DFT results

PBE+U run on rhombohedral Gd₅Fe₂B₆ in No. 166 finished: V/N = 16 Å³ per atom
MACE-MPA-0 (machine-learned potential) run on tetragonal In₃Te₂S in No. 139 finished: V/N = 29 Å³ per atom
DFT (r2SCAN) run on orthorhombic ordered Hf₀.₅Zr₀.₅NbN₂ in No. 25, -1% biaxial strain in the (001) plane finished: V/N = 11 Å³ per atom
DFT-PBEsol run on tetragonal SrPbTi₂O₆ in No. 121 finished: V/N = 12 Å³ per atom
MEAM (force field) run on FeCoNi in P3m1, +3% uniaxial strain along [0001] finished: V/N = 11 Å³ per atom
optB86b-vdW run on PbHfO2S in P4/mmm finished: V/N = 17 Å³ per atom
DFT-PBEsol run on orthorhombic ordered Mo₀.₇₅W₀.₂₅O₂ in No. 71, at 20 GPa finished: V/N = 10 Å³ per atom
MACE-MPA-0 (machine-learned potential) run on Ta2TiSi6 in C222 finished: V/N = 14 Å³ per atom
PBE+D3(BJ) run on rhombohedral ordered W₀.₅Mo₀.₅S₂ in No. 160 finished: V/N = 17 Å³ per atom
MACE-MPA-0 (machine-learned potential) run on rhombohedral Co₃NiSi₈ in No. 166 finished: V/N = 13 Å³ per atom
PET-OMat-S (machine-learned potential) run on Hf2WRuN4 in Pmmm finished: V/N = 11 Å³ per atom
SevenNet-0 (machine-learned potential) run on Ba3Sn3SiGe2 in R32 finished: V/N = 33 Å³ per atom
DFT-PBE run on tetragonal Tb₄NiSb in No. 124 finished: V/N = 27 Å³ per atom
bond-order (force field) run on zincblende cadmium telluride, -2.4% uniaxial strain along [111] finished: V/N = 34 Å³ per atom; vs observed: unstrained CdTe (F-43m): volume = 34.01 Å³/atom (diffraction)
MACE-MPA-0 (machine-learned potential) run on monoclinic ordered Ge₀.₂₅Si₀.₇₅ in No. 5 finished: V/N = 22 Å³ per atom
DFT-PBE run on tetragonal Mg₆CdSn in No. 123 finished: V/N = 22 Å³ per atom
r2SCAN+rVV10 run on TiMoCoAl in Pmmm finished: V/N = 14 Å³ per atom
rev-vdW-DF2 run on MoSTe in R3m finished: V/N = 21 Å³ per atom
DFT (r2SCAN) run on ZnCdGaAl3O8 in R3m, -0.75% biaxial strain in the (0001) plane finished: V/N = 10 Å³ per atom
DFT-PBE run on monoclinic Al₂GeSiO₇ in No. 8, +0.5% biaxial strain in the (001) plane finished: V/N = 11 Å³ per atom
CHGNet 0.3.0 (machine-learned potential) run on A15 triniobium aluminide in No. 223 finished: V/N = 18 Å³ per atom
r2SCAN+rVV10 run on rhombohedral zirconium monochloride (ZrCl) in No. 166 finished: V/N = 23 Å³ per atom; vs observed: volume = 22.37 Å³/atom (diffraction)
PET-MAD-S 1.6 (machine-learned potential) run on HfZr6CN6 in Cm finished: V/N = 12 Å³ per atom
MACE-MPA-0 (machine-learned potential) run on hexagonal Na₂ReSe₄ in No. 189 (remark: doubtful: it relaxed to a cell whose proportions differ from the given one's by over 8%) finished: V/N = 24 Å³ per atom
DFT-PBEsol run on hexagonal Zr₄AlN₃ in No. 194, at 5 GPa finished: V/N = 14 Å³ per atom
MACE-MPA-0+D3(BJ) (machine-learned potential) run on orthorhombic Si₂CN₄ in No. 41, +2.4% biaxial strain in the (001) plane finished: V/N = 14 Å³ per atom
DFT-PBEsol run on orthorhombic ordered InP₀.₄As₀.₆ in No. 44, -0.75% biaxial strain in the (010) plane finished: V/N = 27 Å³ per atom
DFT-PBEsol run on C1b MnPtSn finished: V/N = 19 Å³ per atom; vs observed: volume = 20.48 Å³/atom (diffraction)
PET-OMat-S (machine-learned potential) run on BaCuFeAs2 in F222 finished: V/N = 21 Å³ per atom
PBE+D3 run on hexagonal ordered In₀.₅Ga₀.₅S₀.₅Se₀.₅ in No. 187, -2% uniaxial strain along [1-100] finished: V/N = 26 Å³ per atom
MACE-MPA-0 (machine-learned potential) run on tetragonal ordered Zn₂Sn₀.₅Si₀.₅O₄ in No. 82 finished: V/N = 13 Å³ per atom
DFT-PBE run on cubic perovskite BTO, -1.6% biaxial strain in the (001) plane finished: V/N = 13 Å³ per atom; vs observed: unstrained BaTiO3 (Pm-3m): volume = 12.86 Å³/atom (diffraction)